Computed values

Calculations on the copper chromium selenide Cu2CrSe4 (I-42m) (uniaxially strained by +2% along [001]) with HSE06 yield a calculated smallest direct gap of 1.025 eV.
With PBEsol, we obtain for intermetallic FeCoPt2 (P4/mmm) a density of 15.92 g/cm³, a mean distance to the nearest neighbour of 2.642 Å, a lattice constant a of 3.774 Å, a lattice constant c of 3.699 Å and a mean distance from the Fe site to its 12 nearest neighbours of 2.651 Å.
With PBE, we obtain for intermetallic Tm5Ni2Tl2 (Pbam) a lattice constant a of 7.035 Å, a lattice constant b of 13.92 Å and a lattice constant c of 4.301 Å.
With PET-OMat-S (machine-learned potential), we obtain for FeNi7 (P-6m2) (remark: without LO-TO splitting) a highest zone-center phonon frequency of 290 cm-1.
With SG4, we obtain for FeRu3Al12 (Amm2) (-2.25% biaxial strain in the (001) plane, other dimensions held) a calculated band gap of 0.00 eV.
Calculations on C10H6F6N2O2 (P-1) (at p = 4 GPa) with r2SCAN+D3(BJ) yield a mean electron effective mass of 1.76 m_e.
With MACE-MPA-0 (machine-learned potential), we obtain for Cd8S5SeTe2 (P2/m) a volume of 23.1 Å³/atom.
Experimentally, unstrained C24H16F4I2N2 (P-1) has a volume of 11.66 Å³/atom (173 K, diffraction). Calculations on C24H16F4I2N2 (P-1) (uniaxially strained by +1.2% along [010]) with PET-OMat-S+D3(BJ) (machine-learned potential) yield a volume of 11.5 Å³/atom.
Calculations on intermetallic Ti5Sn3 (P6_3/mcm) with HSE06 (remark: doubtful: it includes the strain energy of another functional's geometry) yield a formation energy of -0.40 eV/atom.
With MACE-MPA-0 (machine-learned potential), we obtain for ZnAl4As4S (R3m) a formation energy of -0.55 eV/atom.
Calculations on MnAlBSnO6 (R3) (fixed HgAlBSnO6 cell) with HSE06 yield a largest spin moment on one atom of 4.588 μB.
With PET-OMAD-S+D3(BJ) (machine-learned potential), we obtain for WMo2Se6 (P-6m2) (+3% biaxial strain in the (0001) plane) a volume of 20.2 Å³/atom.
With LDA, we obtain for CO2 (carbon dioxide) (P4_2/mnm) (at p = 8 GPa) (remark: doubtful) a hole mass (harmonic mean over directions) of 1.614 m_e.
Calculations on RbAgC2 (P42/mmc) (on the lattice of CsAgC2) with r2SCAN yield a shear modulus (Hill average) of 10.49 GPa, a Young's modulus (Hill average) of 26.74 GPa, an elastic constant C11 of 128.1 GPa, an elastic constant C12 of 1.31 GPa and an elastic constant C13 of 2.08 GPa.
Calculations on intermetallic MnRh2Al4 (P4/mmm) with PBEsol yield a transverse speed of sound in a polycrystal of 3.394 km/s and an elastic Debye temperature of 465.7 K.
With HSE06, we obtain for PtSSe (P63mc) a mean electron effective mass of 0.26 m_e.
Calculations on the iron palladium fluoride FePdF6 (R-3) with PBEsol yield a density of states within about 0.2 eV of the Fermi level of 0.321 states/eV per atom, a spin polarisation near the Fermi level of -99.84 % and a largest spin moment on one atom of 3.777 μB.
Calculations on Cu3Sn (I4/mmm) with PBEsol yield a density of states within about 0.2 eV of the Fermi level of 0.246 states/eV per atom and a mean Fermi velocity of 9.588 10⁵ m/s.
In the lab, unstrained LaFeO3 (orthorhombic perovskite, Pnma) shows a saturation moment per atom of 0.0088 μB (single crystal, in a saturating field, weak ferromagnetic moment of canted antiferromagnet). Calculations on rhombohedral LaFeO3 (R-3c) (+1% uniaxial strain along [11-20]) with HSE06 (remark: doubtful: the cells may differ in a second way, such as a distortion that only some of them made, so their differences needn't come from the stated change) yield a net magnetic moment of 1.00 μB/atom.
With SevenNet-0 (machine-learned potential), we obtain for the strontium telluride SrTe3 (P-42_1m) (remark: doubtful) a volume of 33.6 Å³/atom.
With HSE06, we obtain for intermetallic Ta6CrMo5 (Immm) a density of states within about 0.4 eV of the Fermi level of 0.681 states/eV per atom.
Experimentally, unstrained TiIr (P4/mmm) has a volume of 15.21 Å³/atom (diffraction). With OFR2, we obtain for L10 TiIr (uniaxially strained by -1.6% along [001]) a volume of 14.6 Å³/atom.
With HSE06+BSE, we obtain for BaMgSeSO8 (R3) (at p = 10 GPa) a binding energy of the lowest direct exciton of 1.924 eV, an energy of the lowest bright exciton of 5.942 eV and a refractive index at 589 nm with excitons of 1.791.
With r2SCAN, we obtain for ordered In0.5Al0.5As (P3m1) (under biaxial strain of -2% in the (11-20) plane) a volume of 24.9 Å³/atom.
Calculations on the potassium manganese bromide K2MnBr4 (I4/mmm) with PBEsol (remark: not the ground state) yield a lowest optical phonon at the zone centre (negative if imaginary) of 24.83 cm⁻¹.
Calculations on intermetallic Fe2Co5Ni (I4/mmm) (uniaxially strained by -2% along [001]) with HSE06 (remark: doubtful: the cells may be in different spin or electronic states, so their differences needn't come from the stated change) yield a density of states within about 0.2 eV of the Fermi level of 0.432 states/eV per atom, a spin polarisation near the Fermi level of -49.32 % and a largest spin moment on one atom of 3.189 μB.
Calculations on the barium strontium iron oxide BaSr2FeO5 (Immm) (without spin polarization) with SCAN+rVV10 yield a density of states within about 0.2 eV of the Fermi level of 0.785 states/eV per atom.
Calculations on Ta2Pt3 (Immm) with LDA yield a density of states within about 0.2 eV of the Fermi level of 0.536 states/eV per atom.
With r2SCAN, we obtain for the chromium germanide Cr5Ge (Cmmm) a formation energy of 0.19 eV/atom.
In the lab, IrO2 (P42/mnm) shows a volume of 10.68 Å³/atom (diffraction). With PBEsol, we obtain for IrO2 (iridium oxide) (P4_2/mnm) a volume of 10.6 Å³/atom.
With r2SCAN, we obtain for AgBSi4N4 (P-43m) (remark: doubtful: the cell is unstable against strain in DFT) an elastic constant C11 of 32.62 GPa, an elastic constant C12 of 34.12 GPa and an elastic constant C44 of -17.12 GPa.
With r2SCAN+D4, we obtain for C16H11ISe (P1) a mean electron effective mass of 2.50 m_e.